Calculations on monoclinic ordered MoS₁.₅Se₀.₅ (C2/m) with r2SCAN+D3(BJ) yield a theoretical smallest direct gap of 1.622 eV.

With DFT-PBEsol, we obtain for monoclinic Zr₃Ti₁₀Mo₂N₁₅ (zirconium titanium molybdenum nitride) (C2/m) (far configuration) a density of states within about 0.4 eV of the Fermi level of 0.391 states/eV per atom and an interaction energy of the pair (negative for attraction) of -0.004 eV.

Calculations on the (11-20) surface of SnGe4STe4 (R3m) (8.4 Å film) with WC yield a surface energy of 0.35 J/m².

With DFT-PBE, we obtain for Li8SbAsV2O12 (C2) (remark: not the ground state) a mean distance from Sb to its 6 nearest neighbours of 2.028 Å and a mean distance from As to its 6 nearest neighbours of 1.916 Å.

Calculations on orthorhombic C2 Li4 N1 P3 (Amm2) with PET-OMat-S (machine-learned potential) yield a formation energy of -0.21 eV per atom.

With DFT (LDA), we obtain for a neutral Zr vacancy in HfZrO4 (Pmn21) (24-atom cell, from the pure elements) (remark: doubtful: it includes the strain energy of another functional's geometry) a formation energy of 18.17 eV.

With DFT (LDA), we obtain for rhombohedral ZnSnSb₂ (zinc tin antimonide) (R3m) a formation energy of 0.10 eV per atom.

With PBE+D3(BJ), we obtain for monoclinic ordered SnS₀.₂₅Se₁.₇₅ (Pm) a volume of 25.2 Å³ per atom.

With PET-OMat-S (machine-learned potential), we obtain for orthorhombic ordered Ga₀.₈Al₀.₂P₀.₈As₀.₂ (Imm2) a volume of 21.4 Å³ per atom.

With rev-vdW-DF2, we obtain for a neutral germanium vacancy defect (Vac_{Ge}) in rhombohedral Bi1 Ge1 S4 Sb1 (R3m) (periodic cell with 28 atoms) a theoretical widest gap near the Fermi level of 0.252 eV and a theoretical gap between filled and empty levels of 0.252 eV.

Calculations on LaYAl4 (I-4m2) with DFT-PBE yield a volume of 21.5 Å³ per atom.

With DFT-PBE, we obtain for a manganese substitutional (Mn_{Cu}) in fcc Cu (1 of 27 replaced) a density of states within about 0.4 eV of the Fermi level of 0.334 states/eV per atom, a spin polarisation near the Fermi level of -15.89 %, a net spin moment of the cell of 3.632 μB and a largest spin moment on one atom of 3.471 μB.

With vdW-DF2, we obtain for a two-dimensional crystal of tetragonal PbSnO₂ (lead tin oxide) (I-4m2) (1-layer slab) a theoretical band gap of 2.45 eV.

With PET-MAD-S 1.6 (machine-learned potential), we obtain for SrSi2 (P4332) a formation energy of -0.42 eV per atom. Experiment gives SrSi2 (I41/amd) a formation enthalpy of -120.9 kJ/mol (298 K, Knudsen effusion mass spectrometry and weight loss).

With DFT-PBEsol, we obtain for the monoclinic Ru-Rh compound RuRh₅ (100) surface (C2/m) (17.0 Å thick film) a density of states within about 0.2 eV of the Fermi level of 1.194 states/eV per atom.

Calculations on a neutral Se vacancy (next to 1 Bi and 5 Sb) in a sheet of BiSb3Se3Te3 (20-atom cell) with DFT-HSE06 (remark: doubtful) yield an electron affinity of 4.02 eV.

Calculations on monoclinic As2 Bi1 Cu4 P1 S4 (Pm) with DFT (LDA) yield a theoretical band gap of 0.00 eV.

Calculations on a two-dimensional crystal of rhombohedral Sb₂Se₃ (1-layer slab) with PBE+D3(BJ) yield a theoretical band gap of 0.60 eV. In the lab, bulk Sb2Se3 (orthorhombic, Pnma) shows a band gap of 1.2 eV.

With rev-vdW-DF2, we obtain for a two-dimensional crystal of trigonal S1 Se1 Zr1 (P-3m1) (4-layer slab) a cleavage energy of 0.35 J/m².

Calculations on triclinic Al2 As2 Ga1 P1 (P1) with GFN1-xTB (tight binding) yield a shear modulus (Hill average) of 31.02 GPa, a Young's modulus (Hill average) of 80.53 GPa, a highest zone-centre vibration of the computed cell of 400.0 cm⁻¹, an energy of mixing from Ga3PAs2 and Al3PAs2 in the P3m1 structure of -31.80 meV/atom, a Poisson's ratio (Hill average) of 0.298 and a Vickers hardness (empirical estimate) of 4.685 GPa.

Calculations on the monoclinic ordered Sn₀.₅Si₀.₅O₂ (100) surface (C2) (5.0 Å thick film) with DFT-PBE yield a surface energy of 1.21 J/m².

With DFT-r2SCAN, we obtain for the (11-20) face of hexagonal NbC (niobium carbide) (P6₃/mmc) (6.2 Å thick film) a work function of 3.84 eV. In the lab, NbC (Fm-3m) shows a work function of 3.8 eV.

With DFT-PBE, we obtain for a neutral niobium vacancy defect (Vac_{Nb}) in cubic Laves phase NbCo₂ (periodic cell with 24 atoms) a density of states within about 0.4 eV of the Fermi level of 1.502 states/eV per atom, a spin polarisation near the Fermi level of -8.39 % and a largest spin moment on one atom of 0.405 μB.

With DFT-PBE, we obtain for Mo (Im-3m) a density of states within about 0.4 eV of the Fermi level of 0.651 states/eV per atom.

With DFT-PBEsol, we obtain for a substitutional carbon impurity at the nitrogen site (C_{N}) in trigonal Ga2 N1 P1 (P3m1) (1 of 9 replaced) a density of states within about 0.4 eV of the Fermi level of 0.101 states/eV per atom.

Calculations on a two-dimensional crystal of ordered GaSe₀.₆₂₅Te₀.₂₅S₀.₁₂₅ with PBEsol+D3(BJ) yield an electron effective mass of 0.17 electron masses.

With PET-OMat-S (machine-learned potential), we obtain for CoP2 (P21/c) a formation energy of -0.55 eV per atom.

With DFT-PBE, we obtain for the cubic elpasolite Rb₂KCrF₆ (110) surface (6.3 Å thick film) an electron affinity of 1.66 eV.

Calculations on As substituting for S (site 3 of 3) in Hf2S3Se (P3m1) (1 in 12) with MACE-MPA-0+D3(BJ) (machine-learned potential) yield a substitution energy of 2.47 eV.

Calculations on the C54 TiSi₂ (001) surface (Fddd) (4.3 Å thick film) with DFT-PBEsol yield a mean distance to the nearest neighbour of 2.467 Å, a distance between the film's outermost nuclei of 2.200 Å and a shortest distance between two atoms of 2.439 Å.

With DFT-PBE, we obtain for the bcc Fe (001) surface (Im-3m) (4.2 Å thick film) a surface energy of 2.51 J/m². In experiments on Fe (δ, Im-3m), the mean surface energy is 2.08 J/m² (polycrystal).

With DFT-PBEsol, we obtain for the orthorhombic Sb2 Te3 (100) surface (Immm) (6.5 Å thick film) a mean distance to the nearest neighbour of 2.993 Å, a distance between the film's outermost nuclei of 5.792 Å and a shortest distance between two atoms of 2.831 Å.